Computed values

With phonons alone in r2SCAN, at 300 K, we obtain for B2 RhGa in Pm-3m an electronic mean free path ℓ at T = 300 K from r²SCAN, with any spin–orbit coupling correction included of 13.6 nm and a phonon-limited electrical resistivity at 300 K of 12.79 uOhm cm.
Calculations on antifluorite Mg2Ge with r2SCAN+rVV10 yield a bulk modulus of 57 GPa. Measurements on Mg2Ge (Fm-3m) find a bulk modulus of 54.6 GPa (single crystal, from measured single-crystal elastic constants).
With Boltzmann equation in PET-MAD, on a structure that the potential relaxed and DFT didn't, we obtain for Mg3Ga2Se6 in C2 (temperature: 300) a mean LTC at 300 K (phonon Boltzmann equation, machine-learned force field) of 7.15 W/m-K, a lattice thermal conductivity along the most conductive direction at 300 K from the Boltzmann transport equation with a machine-learned potential of 8.12 W/m-K, a phonon thermal conductivity κ_ph in the direction where it is lowest, from the Boltzmann equation with an ML potential at 300 K of 6.33 W/m-K, a ratio of largest to smallest principal lattice thermal conductivity at 300 K from the phonon Boltzmann equation with a machine-learnt potential of 1.28, an orientation-averaged phonon thermal conductivity at 300 K excluding phonon-isotope scattering (BTE with MLIP force constants) of 7.39 W/m-K and an average phonon linewidth as a percentage of frequency at 300 K from a BTE calculation with a machine learning potential (MLP) of 0.80 %.
Calculations on the (10-10) surface of CoGa2Al6 in P-62m (NSP calculation) with r²SCAN yield a surface formation energy of 0.93 J m-2.